DFT results

SCAN gives ordered Ge₀.₂Si₀.₈ (space group I-4m2) (at p = 1.5 GPa) an average volume per atom of 20.2 Å3/atom. LDA gives ordered PbS₀.₇₅Te₀.₂₅ (space group C2/m) an average volume per atom of 27.1 Å3/atom. GGA-PBEsol predicts that InScCu2O2Te2 (space group P4mm) (at 5 GPa) has an average volume per atom of 16.2 Å3/atom. GGA-PBEsol gives SrAuSi (space group Pmma) an average volume per atom of 23.9 Å3/atom. r²SCAN+D4 predicts that CsBrF₂ (space group Pnnm) (at p = 8 GPa) has an average volume per atom of 19.6 Å3/atom. mBEEF predicts that ordered Hf₀.₇₅Ti₀.₂₅Ir (space group Imm2) (biaxial ε_∥ = -0.5%, (100) plane) has an average volume per atom of 16.1 Å3/atom. r²SCAN predicts that Ge3P4 (space group P31c) has an average volume per atom of 22.1 Å3/atom. GGA-PBEsol predicts that NbWB (space group Cmcm) has an average volume per atom of 12.7 Å3/atom. MACE-MPA-0 (machine-learned potential) gives LiAgPb₂I₆ (space group R3) an average volume per atom of 39.3 Å3/atom. r²SCAN+D3(BJ) predicts that Ca₃In₂O₆ (space group I4/mmm) has an average volume per atom of 14.3 Å3/atom. r²SCAN predicts that NaLuO₂ (space group P6₃/mmc) (uniaxial strain ε = +1% along [1-100]) has an average volume per atom of 13.3 Å3/atom. PET-OMat-S (machine-learned potential) gives BaSrZnGe (space group Amm2) an average volume per atom of 33.4 Å3/atom. vdW-DF-C09 gives BaMg2Au (space group Cmcm) an average volume per atom of 26.9 Å3/atom. GGA-PBEsol gives Al₂BiSbTe₄ (space group P2/m) an average volume per atom of 27.1 Å3/atom. PET-OMat-S (machine-learned potential) predicts that Zr₂TiNb₆ (space group Fmmm) has an average volume per atom of 19.2 Å3/atom. optPBE-vdW gives MgScPtRh (space group F-43m) an average volume per atom of 16.5 Å3/atom. LDA gives boron sulfide (space group Cmc2₁) (uniaxial strain ε = +1% along [100]) an average volume per atom of 13.7 Å3/atom. Experiment gives unstrained B2S3 (P21/c) a volume of 20.04 Å³/atom (diffraction). LDA gives WMoPt2 (space group P4/mmm) an average volume per atom of 14.8 Å3/atom. r²SCAN gives IrRh₂Pt (space group I-4m2) an average volume per atom of 14.2 Å3/atom. vdW-DF-cx predicts that In₄GaP₂Sb₃ (space group R3m) has an average volume per atom of 30.5 Å3/atom. r²SCAN+rVV10 predicts that V₃S₂ (space group I4/mmm) has an average volume per atom of 14.6 Å3/atom. HISS gives FrRbAg₂Te₂ (space group P-3m1) (at p = 4.5 GPa) an average volume per atom of 31.9 Å3/atom. GGA-PBEsol predicts that SrMgPdGe₂ (space group F222) has an average volume per atom of 20.3 Å3/atom. PET-MAD-S 1.6 (machine-learned potential) predicts that PbGe3 (space group Cmcm) has an average volume per atom of 27.5 Å3/atom. r²SCAN predicts that YScIn2N4 (space group P-42m) has an average volume per atom of 15.9 Å3/atom. GFN1-xTB (tight binding) gives Al2PAs (space group P-4m2) (-1% biaxial strain in the (110) plane) an average volume per atom of 21.3 Å3/atom. r²SCAN predicts that CsRb₃K₂As₂ (space group P3m1) has an average volume per atom of 41.7 Å3/atom. GGA-PBEsol predicts that Sc2InAlGaN5 (space group Cm) has an average volume per atom of 10.6 Å3/atom. SevenNet-0 (machine-learned potential) predicts that ordered MgS₀.₈Te₀.₂ (space group I-4m2) (biaxial ε_∥ = +2.25%, (001) plane) has an average volume per atom of 25.4 Å3/atom. MEAM (force field) predicts that PdAl₂ (space group Fm-3m) has an average volume per atom of 15.7 Å3/atom. r²SCAN gives GaAl₄N₂Sb₃ (space group I-4m2) an average volume per atom of 19.5 Å3/atom. HSE12 gives ScTiCuGa (space group P4mm) an average volume per atom of 16.4 Å3/atom.